Simulation summary

crystal, symmetry, system, theory, remark, result, expt.
Tl2SnF2Cl4, C2/m, "In substituting for Tl, 1 in 8", HSE06, -, calculated widest gap near the Fermi level 3.469 eV; calculated gap between filled and empty levels 3.469 eV, -
Li2SrSiO4, I-42m, -, HSE06, -, calculated widest gap near the Fermi level 6.947 eV; calculated gap between filled and empty levels 6.947 eV, -
Na₃POS₃ (sodium trithiophosphate), "Cmc2₁, no. 36", "N_O, 1 of 4 replaced", HSE06, -, calculated widest gap near the Fermi level 1.908 eV; calculated gap between filled and empty levels 1.908 eV; net spin moment of the cell 1 μB; largest spin moment on one atom 0.506 μB, -
zircon-type scandium vanadate, "I4₁/amd, no. 141", "Ta_V, 1 of 6 replaced", HSE12, -, calculated widest gap near the Fermi level 4.779 eV; calculated gap between filled and empty levels 4.779 eV, "undoped ScVO4 (I41/amd): optical gap 3.49 eV (77 K, lowest band of the luminescence excitation spectrum)"
Zr₂Sn₃S₃Se₇, "P1, no. 1", "V_Se⁰ (site 4 of 7), supercell size: 30 atoms", EV93, -, calculated widest gap near the Fermi level 0.543 eV; calculated gap between filled and empty levels 0.543 eV, -
CaMnP₂O₇ (calcium manganese pyrophosphate), "P1̄, no. 2", "N_O (site 7 of 7), 1 of 28 replaced", HSE06, doubtful, calculated widest gap near the Fermi level 2.462 eV, -
zinc-blende boron phosphide, -, "substitutional Cu impurity at the B site, 6.25% Cu", SOGGA, -, calculated widest gap near the Fermi level 0.542 eV; calculated gap between filled and empty levels 0.000 eV, undoped BP (F-43m): band gap 2.1 eV (indirect)
Ba₃Ru₂NiO₉, "P3̄m1, no. 164", -, HSE06, not the ground state, calculated widest gap near the Fermi level 1.814 eV; calculated gap between filled and empty levels 1.814 eV; largest spin moment on one atom 1.784 μB, -